Relaxed structures from a DFT study of interstitial Ag in BeO (P63mc)

They can include metastable forms and reference structures, such as a clean host or a free molecule. Learned potentials proposed many of the starting structures, and made any amorphous part.

A periodic cell (AgBe112O112, charge +1), relaxed in r2SCAN with forces of up to 0.19 eV/Å left:
225
Lattice="-1.3454 11.6517 -4.3705 -9.4179 6.991 4.3705 9.4179 -2.3303 8.741" pbc="T T T"
O -1.316 8.545 -2.704
O 0.018 10.86 -2.705
O -4.029 13.234 -2.696
O -2.722 10.901 -2.173
Be -1.301 10.079 -2.03
Be -2.692 12.473 -2.038
O 0.008 3.13 -0.532
O -1.335 5.463 -0.533
O -2.686 7.785 -0.524
O 0.015 7.765 -0.525
O 1.36 10.102 -0.531
O -5.364 12.424 -0.52
O -6.688 14.744 -0.535
O -4.098 10.064 -0.418
O -1.283 10.069 -0.422
O -2.685 12.507 -0.416
Be 0.016 1.587 -0.004
Be -1.328 3.938 0.006
Be -2.684 6.235 0.004
Be 0.015 6.223 0.006
Be -4.043 8.529 0.049
Be -1.329 8.528 0.045
Be 1.347 8.549 -0.003
Be -2.691 10.878 -0.001
Be 0.025 10.881 0.042
Be -6.712 13.197 0.006
Be -8.026 15.515 -0.008
Be -5.4 10.872 0.053
Be -4.038 13.23 0.051
O -0.021 1.544 1.65
O -5.36 6.223 1.646
O 4.006 8.571 1.598
O 2.669 10.902 1.636
O -8.056 15.533 1.647
O -4.031 3.9 1.657
O -1.339 3.895 1.657
O 1.347 3.883 1.656
O -2.677 6.22 1.655
O 0.011 6.217 1.658
O 2.694 6.22 1.655
O -4.03 8.535 1.684
O -1.343 8.535 1.681
O -6.712 8.55 1.656
O 1.338 8.554 1.652
O -8.065 10.882 1.657
O -5.392 10.884 1.684
O -2.689 10.877 1.665
O 0.012 10.887 1.68
O -9.404 13.195 1.66
O -6.723 13.208 1.653
O -4.047 13.219 1.685
O -1.326 13.22 1.684
O -5.373 15.542 1.657
Be 3.974 10.145 2.025
Be 1.344 0.764 2.191
Be -2.686 3.148 2.222
Be 0.005 3.113 2.193
Be 2.689 3.1 2.187
Be 1.344 5.434 2.189
Be 4.025 5.414 2.18
Be -4.02 5.455 2.194
Be -1.336 5.45 2.192
Be -5.371 7.769 2.2
Be -2.687 7.767 2.207
Be -0.006 7.767 2.196
Be 2.655 7.766 2.175
Be -6.725 10.099 2.201
Be -4.032 10.101 2.194
Be -1.347 10.102 2.189
Be 1.332 10.102 2.188
Be -8.061 12.431 2.194
Be -5.388 12.431 2.201
Be -2.686 12.427 2.18
Be 0.014 12.439 2.197
Be -9.396 14.752 2.193
Be -6.721 14.758 2.179
Be -4.03 14.767 2.191
Be -8.052 17.085 2.186
Be 5.464 9.282 3.463
O 5.114 7.759 3.679
O 1.344 0.777 3.847
O 4.038 0.79 3.831
O 0.011 3.115 3.842
O 2.693 3.107 3.837
O 5.39 3.12 3.834
O -6.588 5.43 3.836
O -3.992 5.446 3.843
O -1.332 5.442 3.842
O 1.342 5.431 3.839
O 4.032 5.429 3.834
O -8.087 7.749 3.823
O -5.377 7.775 3.847
O -0.017 7.77 3.845
O 2.6 7.754 3.838
O -6.731 10.092 3.847
O -4.034 10.102 3.845
O -1.338 10.102 3.841
O 1.365 10.1 3.838
O 4.119 10.061 3.805
O -8.063 12.432 3.845
O -5.387 12.426 3.841
O -2.687 12.421 3.822
O 0.018 12.429 3.835
O -6.726 14.759 3.829
O -2.68 3.124 3.854
O -2.689 7.772 3.851
O -4.03 14.764 3.852
Be 4.025 -0.755 4.336
Be -7.937 6.163 4.342
Be -4.032 13.177 4.332
Be -1.34 13.19 4.344
Be -5.396 15.545 4.317
Be 0.019 1.578 4.418
Be 2.69 1.56 4.368
Be 5.382 1.571 4.36
Be -4.018 3.895 4.376
Be -1.331 3.893 4.38
Be 1.349 3.882 4.372
Be 4.038 3.879 4.369
Be -5.319 6.223 4.379
Be -2.668 6.222 4.377
Be 0 6.216 4.374
Be 2.668 6.187 4.371
Be 5.371 6.194 4.362
Be -6.726 8.541 4.375
Be 1.294 8.545 4.383
Be -4.035 8.553 4.374
Be -1.354 8.551 4.375
Be -8.061 10.885 4.378
Be -5.382 10.868 4.372
Be -2.686 10.872 4.369
Be -0.001 10.879 4.372
Be 2.658 10.903 4.382
Be -6.724 13.207 4.37
Be 3.85 8.441 4.46
Ag 7.046 8.37 4.624
O 6.698 -0.748 5.968
O 2.698 1.567 6.02
O 5.378 1.576 6.015
O -1.338 3.889 6.031
O 1.351 3.89 6.023
O 4.042 3.899 6.017
O 6.735 3.903 6.018
O -5.363 6.222 6.029
O -2.678 6.219 6.029
O 0.005 6.218 6.024
O 2.695 6.219 6.018
O 5.388 6.248 6.016
O -6.737 8.539 6.023
O -4.036 8.55 6.023
O -1.344 8.548 6.022
O 1.343 8.541 6.026
O 4.023 8.535 6.045
O -5.387 10.868 6.023
O -2.685 10.868 6.022
O 0.017 10.859 6.015
O 2.713 10.87 6.009
O -4.038 13.163 5.982
O -1.337 13.164 5.963
O 1.361 13.204 6.021
O -2.718 15.56 6.076
Be -4.102 14.668 6.392
Be 4.033 0.808 6.55
Be 6.717 0.825 6.543
Be -4.028 5.445 6.544
Be 1.351 5.439 6.548
Be -2.69 7.779 6.546
Be -2.669 12.415 6.534
Be -1.232 14.7 6.489
Be 0.008 3.116 6.566
Be 2.699 3.117 6.551
Be 5.386 3.134 6.551
Be 8.081 3.125 6.556
Be -1.337 5.441 6.551
Be 4.04 5.444 6.559
Be 6.744 5.457 6.56
Be -5.38 7.775 6.55
Be -0.007 7.773 6.554
Be 2.665 7.755 6.59
Be -4.033 10.099 6.553
Be -1.338 10.096 6.555
Be 1.353 10.089 6.561
Be 4.044 10.101 6.584
Be 0.025 12.405 6.551
Be 2.707 12.435 6.563
Be 5.35 7.757 6.702
O 7.953 -1.302 8.049
O -0.886 14.499 7.991
O 4.051 0.775 8.207
O 6.702 0.878 8.209
O -0.001 3.118 8.22
O 2.704 3.105 8.195
O 5.381 3.138 8.203
O -1.338 5.445 8.215
O 1.358 5.447 8.187
O 4.037 5.437 8.208
O -4.038 5.451 8.194
O -2.691 7.783 8.196
O 0.001 7.777 8.2
O 2.683 7.762 8.221
O -1.338 10.096 8.208
O 1.375 10.069 8.204
O 0.082 12.321 8.204
O -2.673 12.456 8.192
Be 2.692 1.562 8.743
Be -1.341 3.892 8.727
Be 1.369 3.896 8.713
Be 4.039 3.897 8.74
Be -2.697 6.238 8.686
Be 0.03 6.233 8.701
Be 2.702 6.214 8.747
Be 1.352 8.539 8.748
Be -1.345 8.551 8.735
Be 0.036 10.827 8.749
Be -2.68 10.882 8.737
Be -1.226 13.122 8.713
Be 6.729 -0.549 8.831
Be 5.363 1.616 8.751
O 1.392 3.908 10.333
O 0.041 6.247 10.351
O -1.345 8.551 10.393
Be -1.294 5.553 10.763
Be 2.731 3.11 10.924
Be 1.372 5.435 10.907
Be 0.016 7.8 10.925

A periodic cell (AgBe112O112, charge +3), relaxed in r2SCAN:
225
Lattice="-1.3454 11.6517 -4.3705 -9.4179 6.991 4.3705 9.4179 -2.3303 8.741" pbc="T T T"
O -1.281 8.455 -2.777
O 0.106 10.857 -2.778
O -4.107 13.28 -2.744
Be -2.792 12.583 -2.277
Be 0.01 7.569 -2.063
Ag -1.829 10.372 -1.76
O -3.969 10.109 -0.565
O -2.67 12.36 -0.564
O -0.006 3.115 -0.542
O -1.347 5.432 -0.53
O 0.019 7.715 -0.495
O -2.655 7.781 -0.536
O 1.394 10.099 -0.496
O -5.383 12.424 -0.544
O -6.711 14.748 -0.548
Be -8.015 15.502 -0.156
O -1.164 9.988 -0.061
Be -0.019 1.579 -0.046
Be -1.355 3.88 -0.004
Be 0.013 6.149 0.043
Be -2.692 6.191 0.011
Be -4.022 8.521 0.015
Be 1.368 8.525 0.045
Be -5.428 10.894 0.003
Be -6.738 13.193 -0.006
Be -4.08 13.229 0.004
Be -1.302 8.402 0.156
Be 0.141 10.901 0.156
Be -2.834 10.954 0.244
Be -9.493 16.35 1.255
O -0.019 1.526 1.631
O -4.052 3.909 1.645
O -5.386 6.226 1.647
O 2.679 6.207 1.646
O -6.719 8.548 1.638
O 4.015 8.545 1.63
O -8.066 10.863 1.645
O -5.377 10.872 1.637
O -6.736 13.211 1.645
O -4.036 13.199 1.639
O -5.399 15.532 1.647
O -8.171 15.587 1.638
O -1.352 3.88 1.651
O 1.339 3.867 1.652
O -2.695 6.212 1.656
O 0.002 6.192 1.67
O -4.029 8.549 1.654
O 1.336 8.54 1.668
O 2.696 10.878 1.668
O -9.411 13.153 1.656
O -1.349 13.191 1.656
O -1.342 8.491 1.755
O -2.717 10.886 1.763
O 0.042 10.893 1.756
Be 1.365 0.831 2.188
Be -0.005 3.121 2.185
Be 2.689 3.114 2.191
Be -2.718 3.158 2.178
Be -4.044 5.448 2.182
Be -1.349 5.432 2.201
Be 1.345 5.42 2.198
Be 4.017 5.43 2.18
Be -2.709 7.744 2.236
Be 0.02 7.733 2.246
Be -5.385 7.771 2.182
Be 2.682 7.755 2.186
Be -6.729 10.091 2.181
Be -4.066 10.079 2.247
Be 1.376 10.085 2.242
Be 4.036 10.097 2.175
Be -8.056 12.384 2.193
Be -5.38 12.421 2.19
Be -2.692 12.459 2.246
Be 0.008 12.452 2.235
Be -6.68 14.725 2.201
Be -4.031 14.76 2.186
Be -1.328 10.082 2.256
Be -7.899 17.17 2.307
O 1.349 0.733 3.836
O 4.037 0.773 3.844
O -2.692 3.099 3.834
O -0.006 3.076 3.833
O 2.682 3.093 3.839
O 5.369 3.101 3.839
O -6.739 5.433 3.825
O -4.042 5.433 3.838
O -1.351 5.424 3.843
O 1.336 5.419 3.842
O 4.015 5.429 3.832
O -8.078 7.81 3.801
O -5.39 7.764 3.838
O 2.666 7.757 3.829
O 5.333 7.75 3.766
O -6.725 10.099 3.831
O 4.026 10.099 3.826
O -8.068 12.409 3.837
O -5.387 12.424 3.826
O -6.738 14.755 3.819
O -4.044 14.756 3.828
O -2.707 7.756 3.864
O -0.003 7.752 3.868
O -4.052 10.088 3.862
O -1.349 10.092 3.871
O 1.346 10.09 3.866
O -2.695 12.436 3.862
O -0.005 12.44 3.868
Be -8.057 6.314 4.185
Be 6.643 8.589 4.183
Be 5.34 6.21 4.327
Be 3.986 8.548 4.325
Be 4.093 -0.763 4.411
Be 0.026 1.549 4.389
Be 2.71 1.561 4.386
Be 5.383 1.554 4.375
Be -4.025 3.892 4.368
Be -1.342 3.878 4.376
Be 1.342 3.874 4.376
Be 4.025 3.879 4.369
Be -5.358 6.227 4.366
Be -2.686 6.206 4.384
Be -0.004 6.199 4.387
Be 2.671 6.204 4.367
Be -4.04 8.539 4.393
Be -1.352 8.532 4.396
Be 1.331 8.535 4.39
Be -6.713 8.566 4.361
Be -8.071 10.862 4.371
Be -5.389 10.875 4.383
Be -2.699 10.868 4.386
Be -0.003 10.872 4.387
Be 2.68 10.881 4.37
Be -6.729 13.189 4.375
Be -4.05 13.204 4.367
Be -1.351 13.212 4.378
Be -5.38 15.538 4.364
O 6.365 8.748 5.75
O 6.715 -0.772 6.004
O 2.687 1.556 6.029
O 5.373 1.558 6.022
O -1.349 3.873 6.021
O 1.339 3.875 6.023
O 4.032 3.89 6.021
O 6.721 3.881 6.02
O -5.339 6.228 6.025
O -2.681 6.207 6.027
O -0.003 6.204 6.03
O 2.682 6.211 6.021
O 5.388 6.237 6.002
O -6.73 8.541 6.019
O -4.041 8.546 6.033
O -1.357 8.541 6.035
O 1.314 8.544 6.032
O 3.932 8.561 5.997
O -5.394 10.871 6.026
O -2.703 10.87 6.025
O -0.013 10.879 6.034
O 2.665 10.887 6.02
O -4.059 13.197 6.003
O -1.36 13.209 6.039
O 1.339 13.213 6.028
O -2.698 15.534 6.017
Be 6.715 0.778 6.542
Be 4.013 5.428 6.55
Be 5.191 7.77 6.464
Be 3.984 10.121 6.535
Be -2.73 12.412 6.512
Be -0.006 12.422 6.511
Be 2.696 12.431 6.521
Be -4.071 14.748 6.503
Be -1.355 14.765 6.495
Be 4.036 0.782 6.566
Be -0.002 3.108 6.558
Be 2.686 3.111 6.558
Be 5.365 3.1 6.554
Be 8.054 3.068 6.562
Be -3.994 5.439 6.564
Be -1.339 5.431 6.558
Be 1.337 5.429 6.554
Be 6.684 5.387 6.557
Be -5.361 7.793 6.57
Be -2.692 7.767 6.563
Be -0.02 7.761 6.559
Be 2.626 7.759 6.552
Be -4.046 10.097 6.56
Be -1.359 10.092 6.556
Be 1.326 10.095 6.553
O 8.06 -1.509 8.135
O 4.029 0.783 8.213
O 6.713 0.795 8.192
O -0.003 3.107 8.211
O 2.692 3.116 8.211
O 5.381 3.121 8.203
O -4.026 5.436 8.203
O -1.344 5.435 8.205
O 1.353 5.439 8.205
O 4.057 5.453 8.198
O -2.695 7.769 8.207
O -0.004 7.77 8.206
O 2.695 7.769 8.202
O -1.353 10.103 8.212
O 1.341 10.099 8.209
O -2.737 12.41 8.176
O -0.004 12.439 8.201
O -1.345 14.757 8.237
Be -1.429 13.139 8.554
Be 6.693 -0.743 8.692
Be 2.691 1.563 8.738
Be 5.372 1.567 8.731
Be -1.351 3.886 8.725
Be 1.343 3.89 8.722
Be 4.038 3.891 8.733
Be -2.683 6.218 8.733
Be 0 6.218 8.722
Be 2.695 6.214 8.732
Be -1.352 8.537 8.736
Be 1.333 8.536 8.738
Be -2.713 10.847 8.732
Be -0.007 10.842 8.736
O 1.338 3.891 10.396
O 0.001 6.223 10.367
O -1.354 8.538 10.388
Be 2.695 3.118 10.876
Be -1.354 5.465 10.87
Be 1.344 5.47 10.874
Be -0.006 7.768 10.913

A periodic cell (AgBe112O112, charge -1), relaxed in r2SCAN with forces of up to 0.18 eV/Å left:
225
Lattice="-1.3454 11.6517 -4.3705 -9.4179 6.991 4.3705 9.4179 -2.3303 8.741" pbc="T T T"
O 0.01 10.872 -2.705
O -4.031 13.186 -2.705
O -2.678 10.817 -2.574
O -1.382 8.575 -2.542
Be -2.685 12.432 -2.163
Be -1.227 10.155 -2.018
O 0.014 3.104 -0.52
O -1.335 5.405 -0.512
O 0.018 7.754 -0.505
O 1.346 10.093 -0.523
O -5.397 12.449 -0.516
O -2.687 12.441 -0.51
O -6.719 14.768 -0.523
O -2.617 7.681 -0.354
O -1.33 10.099 -0.433
O -4.064 10.199 -0.359
Be 0.015 1.548 0.009
Be -1.337 3.858 0.01
Be 0.002 6.197 0.016
Be -4.038 8.535 -0.014
Be 1.351 8.538 0.011
Be 2.697 10.868 0.007
Be -6.743 13.219 0.003
Be -4.044 13.211 0.009
Be -8.074 15.545 0.005
Be -5.383 15.533 0.004
Be -2.674 6.146 0.087
Be -1.309 8.518 0.083
Be -5.426 10.917 0.078
Be -2.684 10.91 0.079
Be 0.023 10.874 0.054
O 3.961 8.566 1.545
O 2.646 6.227 1.598
O -1.338 13.205 1.649
O -5.386 15.532 1.647
O 0.007 1.536 1.672
O -4.036 3.869 1.661
O -1.343 3.865 1.665
O 1.344 3.876 1.66
O -5.372 6.2 1.671
O -2.693 6.174 1.707
O -0.017 6.206 1.661
O -4.037 8.535 1.664
O -1.335 8.54 1.703
O 1.327 8.549 1.657
O -6.73 8.553 1.669
O -8.085 10.873 1.655
O -5.414 10.89 1.695
O -2.679 10.882 1.696
O 0.012 10.878 1.677
O 2.682 10.881 1.652
O -9.431 13.211 1.664
O -6.742 13.208 1.651
O -4.043 13.203 1.651
O -8.085 15.542 1.664
Be 3.967 5.394 2.111
Be 1.358 0.777 2.196
Be -2.692 3.094 2.191
Be 0.003 3.096 2.195
Be 2.691 3.088 2.188
Be -4.042 5.417 2.212
Be -1.345 5.417 2.213
Be 1.331 5.436 2.193
Be -5.38 7.764 2.188
Be -2.696 7.756 2.2
Be 0.002 7.759 2.211
Be 2.682 7.769 2.159
Be -6.747 10.098 2.204
Be -4.049 10.089 2.18
Be -1.332 10.095 2.21
Be 1.351 10.098 2.205
Be 4.027 10.088 2.199
Be -8.085 12.425 2.184
Be -5.396 12.439 2.198
Be -2.69 12.437 2.193
Be 0.011 12.431 2.192
Be -9.41 14.752 2.209
Be -6.739 14.759 2.174
Be -4.038 14.758 2.175
Be -8.056 17.085 2.195
O 5.302 8.304 3.514
O 3.666 5.22 3.657
O 1.34 0.749 3.848
O 4.035 0.758 3.837
O 2.651 3.023 3.836
O -2.694 3.104 3.84
O -0.009 3.096 3.841
O 5.382 3.078 3.814
O -6.711 5.447 3.84
O 1.259 5.435 3.839
O -8.053 7.772 3.841
O -5.38 7.763 3.839
O -2.694 7.76 3.846
O 2.676 7.774 3.82
O -6.739 10.091 3.839
O -4.051 10.077 3.806
O -1.336 10.087 3.833
O -8.081 12.418 3.83
O -5.393 12.428 3.828
O -2.692 12.428 3.819
O 0.007 12.423 3.823
O -6.744 14.755 3.803
O -4.04 14.76 3.807
O -4.042 5.432 3.852
O -1.364 5.428 3.851
O -0.006 7.763 3.851
O 1.33 10.103 3.852
O 3.96 10.203 3.857
Ag 5.36 6.182 4.249
Be 6.688 8.438 4.202
Be 4.001 3.844 4.345
Be -8.061 6.216 4.342
Be 2.643 6.194 4.348
Be 4.026 8.61 4.324
Be -2.7 10.842 4.32
Be -5.386 10.858 4.345
Be -6.744 13.209 4.348
Be -1.331 13.215 4.323
Be -5.406 15.54 4.32
Be 2.685 1.522 4.377
Be 5.385 1.54 4.365
Be 0.006 1.553 4.379
Be -1.349 3.878 4.372
Be 1.342 3.876 4.358
Be -5.382 6.214 4.373
Be -2.699 6.209 4.376
Be -0.028 6.211 4.381
Be -6.723 8.539 4.372
Be -4.039 8.534 4.369
Be -1.347 8.539 4.381
Be 1.343 8.545 4.373
Be -8.072 10.871 4.379
Be -0.011 10.876 4.383
Be 2.656 10.915 4.388
Be 5.385 10.86 4.363
Be -4.043 13.204 4.353
Be 6.647 6.925 5.697
O -2.712 10.787 5.908
O -1.307 13.233 5.922
O -2.649 15.552 5.922
O 6.725 -0.794 6.028
O 5.383 1.544 6.025
O 2.696 1.551 6.024
O -1.344 3.88 6.013
O 1.36 3.887 6.009
O 4.053 3.895 6.028
O -5.383 6.205 6.023
O -2.691 6.204 6.018
O 0.002 6.209 6.024
O 2.713 6.215 6.028
O -6.728 8.526 6.021
O -4.042 8.513 6.018
O -1.343 8.521 6.024
O 1.343 8.543 6.028
O -5.389 10.827 5.967
O -0.013 10.874 6.032
O 2.669 10.889 6.043
O -4.051 13.196 5.975
O 1.348 13.211 6.023
O 6.747 3.855 6.054
O 4.028 8.567 6.053
Be -2.634 12.355 6.411
Be -4.062 14.839 6.426
Be 0.013 3.113 6.534
Be 2.703 3.11 6.55
Be -4.034 5.437 6.548
Be -1.343 5.437 6.549
Be 1.357 5.438 6.55
Be -4.038 10.078 6.523
Be -1.316 14.774 6.456
Be 4.035 0.775 6.562
Be 6.725 0.756 6.568
Be 5.384 3.092 6.559
Be 8.085 3.067 6.567
Be 4.057 5.443 6.617
O 5.489 6.271 6.646
Be -5.38 7.756 6.559
Be -2.689 7.755 6.56
Be -0.001 7.758 6.561
Be 2.683 7.769 6.559
Be -1.36 10.087 6.571
Be 1.329 10.1 6.569
Be 4.014 10.122 6.567
Be -0.013 12.434 6.574
Be 2.678 12.435 6.57
Be 6.761 5.262 6.809
Be 5.255 7.871 6.803
O -2.253 12.067 7.859
O -1.264 14.808 8.076
O 8.124 -1.511 8.226
O 4.018 0.804 8.213
O 6.727 0.776 8.219
O 0.017 3.116 8.159
O 2.694 3.102 8.198
O 5.387 3.1 8.226
O -4.04 5.441 8.184
O -1.346 5.44 8.185
O 1.347 5.437 8.197
O -2.692 7.74 8.213
O 0.018 7.73 8.21
O 2.693 7.769 8.223
O -1.29 9.966 8.229
O 1.348 10.092 8.216
O 0.064 12.447 8.225
O 3.991 5.406 8.283
Be -1.493 13.225 8.556
Be 5.377 1.543 8.748
Be 2.681 1.562 8.745
Be -1.331 3.888 8.689
Be 1.362 3.89 8.715
Be -2.694 6.196 8.742
Be 0.005 6.195 8.74
Be 1.337 8.539 8.744
Be -2.637 10.824 8.69
Be -0.013 10.882 8.732
Be 4.031 3.867 8.768
Be 2.678 6.21 8.767
Be -1.325 8.484 8.755
O 1.385 3.903 10.349
O 0.009 6.206 10.392
O -1.342 8.509 10.413
Be 2.694 3.106 10.928
Be -1.341 5.42 10.938
Be 1.351 5.435 10.928
Be 0.002 7.747 10.94

A periodic cell (AgBe112O112, net moment 1 μB), relaxed in r2SCAN:
225
Lattice="-1.3454 11.6517 -4.3705 -9.4179 6.991 4.3705 9.4179 -2.3303 8.741" pbc="T T T"
O -1.393 8.577 -2.66
O -2.682 10.813 -2.656
O 0.017 10.877 -2.709
O -4.031 13.189 -2.714
Be -2.688 12.451 -2.169
Be -1.218 10.166 -2.049
O 0.014 3.117 -0.526
O -1.341 5.418 -0.521
O 0.002 7.764 -0.529
O -1.339 10.092 -0.472
O 1.344 10.095 -0.528
O -5.391 12.441 -0.52
O -2.692 12.427 -0.527
O -6.71 14.764 -0.528
O -2.639 7.706 -0.388
O -4.059 10.169 -0.386
Be 0.025 1.576 0.004
Be -1.339 3.871 0.007
Be -0.002 6.202 0.008
Be -4.044 8.535 0.033
Be 1.349 8.543 0.005
Be 0.018 10.873 0.045
Be -6.734 13.214 0.003
Be -4.042 13.209 0.01
Be -1.344 13.202 0.007
Be -8.041 15.544 0
Be -2.68 6.158 0.075
Be -1.318 8.524 0.072
Be -5.422 10.909 0.073
Be -2.687 10.902 0.069
O 2.644 6.231 1.598
O 1.328 8.548 1.65
O 3.985 8.567 1.58
O 2.679 10.882 1.647
O -5.384 15.533 1.649
O 0.004 1.54 1.664
O -4.035 3.875 1.657
O -1.345 3.872 1.659
O 1.342 3.88 1.658
O -5.376 6.205 1.668
O -2.696 6.186 1.695
O -0.021 6.212 1.651
O -4.039 8.538 1.674
O -1.341 8.544 1.69
O -6.73 8.551 1.667
O -8.08 10.877 1.651
O -5.405 10.888 1.69
O -2.682 10.881 1.686
O 0.004 10.875 1.67
O -9.43 13.214 1.652
O -6.737 13.21 1.65
O -4.04 13.203 1.652
O -1.344 13.203 1.65
O -8.082 15.541 1.656
Be 3.952 5.388 2.113
Be 1.36 0.786 2.197
Be -2.691 3.103 2.189
Be 0.001 3.104 2.194
Be 2.687 3.088 2.187
Be -4.043 5.423 2.209
Be -1.349 5.425 2.207
Be 1.323 5.439 2.189
Be -5.385 7.764 2.196
Be -2.694 7.758 2.206
Be 0 7.762 2.205
Be 2.681 7.769 2.162
Be -6.743 10.099 2.203
Be -4.044 10.096 2.193
Be -1.337 10.097 2.21
Be 1.347 10.097 2.197
Be 4.021 10.103 2.188
Be -8.078 12.426 2.183
Be -5.39 12.439 2.201
Be -2.691 12.436 2.197
Be 0.004 12.43 2.192
Be -9.395 14.745 2.199
Be -6.729 14.759 2.179
Be -4.037 14.758 2.182
Be -8.048 17.088 2.195
O 5.343 8.235 3.609
O 3.622 5.197 3.652
O 1.333 0.745 3.845
O 4.034 0.761 3.836
O 2.637 3.01 3.836
O -2.693 3.101 3.838
O -0.017 3.092 3.838
O 5.378 3.092 3.82
O -6.717 5.444 3.839
O -4.044 5.433 3.849
O -1.373 5.429 3.847
O 1.238 5.433 3.837
O -8.062 7.771 3.839
O -5.383 7.766 3.842
O -2.694 7.762 3.847
O -0.01 7.766 3.845
O 2.68 7.77 3.821
O -6.738 10.094 3.837
O -4.042 10.085 3.82
O -1.34 10.091 3.837
O 1.334 10.102 3.845
O 3.976 10.19 3.846
O -8.082 12.427 3.826
O -5.39 12.431 3.834
O -2.692 12.43 3.83
O 0.004 12.425 3.829
O -6.741 14.762 3.81
O -4.039 14.76 3.821
Be 6.722 8.599 4.204
Be 3.973 3.827 4.341
Be 2.611 6.184 4.342
Ag 5.296 6.165 4.258
Be 4.017 8.617 4.334
Be -5.384 10.861 4.349
Be -2.695 10.856 4.345
Be -6.743 13.214 4.348
Be -1.336 13.212 4.339
Be -5.398 15.541 4.338
Be 4.042 -0.78 4.373
Be 2.678 1.515 4.378
Be 5.382 1.544 4.363
Be -4.03 3.883 4.375
Be -1.352 3.878 4.374
Be 1.329 3.871 4.359
Be -8.055 6.222 4.352
Be -5.38 6.217 4.374
Be -2.702 6.21 4.377
Be -0.041 6.212 4.38
Be -6.723 8.544 4.372
Be -4.037 8.539 4.373
Be -1.348 8.541 4.378
Be 1.34 8.543 4.368
Be -8.069 10.88 4.377
Be -0.008 10.873 4.375
Be 2.661 10.911 4.378
Be -4.041 13.206 4.368
Be 6.652 6.946 5.659
O 6.723 -0.783 6.022
O 2.691 1.549 6.026
O 5.38 1.549 6.021
O -1.347 3.881 6.018
O 1.351 3.884 6.012
O 4.043 3.895 6.025
O 6.737 3.86 6.046
O -5.38 6.207 6.022
O -2.693 6.208 6.021
O -0.003 6.21 6.026
O 2.706 6.211 6.026
O -6.729 8.529 6.019
O -4.039 8.523 6.019
O -1.344 8.524 6.02
O 1.343 8.541 6.023
O 4.024 8.563 6.047
O -5.388 10.827 5.969
O -2.696 10.818 5.955
O -0.004 10.871 6.026
O 2.677 10.886 6.034
O -4.045 13.2 6.003
O -1.308 13.223 5.959
O 1.356 13.212 6.016
O -2.655 15.556 5.955
Be 0.005 3.11 6.542
O 5.481 6.269 6.53
Be -4.038 10.084 6.531
Be -2.634 12.373 6.469
Be 0.017 12.427 6.538
Be -4.054 14.834 6.466
Be -1.328 14.767 6.486
Be 4.032 0.776 6.559
Be 6.723 0.768 6.561
Be 2.69 3.107 6.551
Be 5.371 3.089 6.558
Be 8.084 3.072 6.565
Be -4.032 5.437 6.552
Be -1.347 5.437 6.553
Be 1.345 5.434 6.551
Be 4.028 5.43 6.621
Be -5.379 7.76 6.558
Be -2.691 7.758 6.558
Be -0.002 7.758 6.557
Be 2.673 7.764 6.557
Be -1.348 10.076 6.557
Be 1.339 10.095 6.561
Be 4.015 10.122 6.566
Be 2.689 12.434 6.563
Be 6.74 5.261 6.786
Be 5.239 7.862 6.788
O -2.306 12.158 7.983
O -1.302 14.782 8.145
O 8.123 -1.479 8.205
O 4.022 0.801 8.209
O 6.725 0.787 8.213
O 0.011 3.112 8.177
O 2.691 3.107 8.202
O 5.383 3.108 8.221
O -4.039 5.44 8.192
O -1.345 5.44 8.194
O 1.348 5.435 8.201
O 0.016 7.74 8.206
O -2.691 7.75 8.21
O 2.695 7.766 8.219
O -1.295 9.996 8.214
O 1.355 10.088 8.211
O 0.092 12.431 8.203
O 4.007 5.418 8.271
Be -1.298 13.17 8.576
Be 6.72 -0.765 8.73
Be 2.685 1.563 8.737
Be 5.375 1.552 8.745
Be -1.335 3.888 8.705
Be 1.354 3.888 8.726
Be -2.694 6.204 8.737
Be 0.006 6.202 8.734
Be -1.327 8.496 8.746
Be 1.341 8.536 8.742
Be -2.637 10.817 8.704
Be 0.006 10.859 8.728
Be 4.029 3.871 8.766
Be 2.678 6.211 8.765
O 1.368 3.895 10.372
O 0.012 6.217 10.385
O -1.343 8.522 10.404
Be 2.695 3.108 10.926
Be 1.349 5.438 10.926
Be -1.336 5.45 10.908
Be 0.005 7.76 10.933
